DFT results

compound  space group  case  theory  remark  result  experimental value
Rh3CoNi3Al7  P1  neutral Ni vacancy (next to 8 Al, 2 Ni and 4 Rh), 28-atom cell, from the pure elements  DFT-HSE06  doubtful: it includes the strain energy of another functional's geometry  defect formation energy -0.5 eV  -
triclinic LiCl₂  #2  (100) surface, 17.5 Å thick film  SG4  doubtful: it includes the strain energy of another functional's geometry  surface energy per unit area 0.1 J m⁻²  -
tetragonal CaGa₄  #139  (100) surface, 6.5 Å thick film  BEEF-vdW  doubtful: it includes the strain energy of another functional's geometry  surface energy per unit area 0.6 J m⁻²  -
Cs2K2HgAs2  R-3m  neutral Cs-on-K antisite, 28-atom cell  PBE0  -  calculated largest eigenvalue gap in the neighborhood of the Fermi level 1.927 eV; calculated highest occupied to lowest unoccupied eigenvalue gap 1.927 eV  -
tetragonal CaPtAuAl₂  #129  neutral Vac_Ca, 30-atom supercell  optB88-vdW  -  DOS near EF (about ±0.4 eV) 0.497 states/eV per atom  -
hexagonal Ti₃Ir₂NiGa₃  #189  -  r2SCAN+rVV10  -  E_form -0.8 eV atom⁻¹  -
orthorhombic Fe₄PtNi  #47  (110) surface, 6.2 Å thick film  DFT-PBEsol  -  mean NN distance 2.473 Å; film thickness measured between the outermost atomic centers 4.230 Å; minimum nearest-neighbour distance 2.420 Å  -
monoclinic ordered Sc₁.₅Al₁.₅NO₃  #12  Mn_Sc (4-fold site), substitution level 1/6  DFT-PBEsol  -  net μ_spin per cell 4 μB; largest single-site spin moment (m_max) 3.183 μB  -
rhombohedral InGa₃ScAlN₆  #146  -  DFT-HSE06  doubtful: it includes the strain energy of another functional's geometry  mixing energy relative to InGa₃Al₂N₆ and InGa₃Sc₂N₆ in the R3 structure -1.120 meV atom⁻¹  -
tetragonal TiTa  #123  (110) surface, 8.2 Å thick film  DFT-PBEsol  -  work function Φ 3.6 eV  -
tetragonal La₂Rh₃AuGa₄  #115  neutral Vac_La, 30-atom cell, μi = μi(pure element)  DFT-HSE06  doubtful: it includes the strain energy of another functional's geometry  defect formation energy 4.0 eV  -
monoclinic ordered Cd₀.₂₅Hg₀.₂₅Zn₀.₅S₀.₇₅Se₀.₂₅  #8  -  DFT-PBEsol  -  average volume per atom 23 Å³/atom  -
tetragonal MgLa₂Sn₈  #123  neutral Vac_Sn (site 2 of 3), 33-atom cell, μi = μi(pure element)  DFT-HSE06  doubtful: it includes the strain energy of another functional's geometry  defect formation energy 0.9 eV  -
tetragonal ordered AgIn₀.₅Ga₀.₅Te₂  #121  -  HLE16  -  calculated largest eigenvalue gap in the neighborhood of the Fermi level 0.536 eV; calculated highest occupied to lowest unoccupied eigenvalue gap 0.536 eV  AgIn0.5Ga0.5Te2 (alloy, I-42d): band gap = 1.12 eV (film, 295 K, optical absorption edge)
scheelite lutetium(III) phosphate  -  (001) surface, 11.0 Å thick film  DFT-HSE06  -  surface energy per unit area 0.7 J m⁻²  -
monoclinic Mg₂La₈In  #12  (001) surface, 22.8 Å thick film  DFT-r2SCAN  -  work function Φ 3.0 eV  -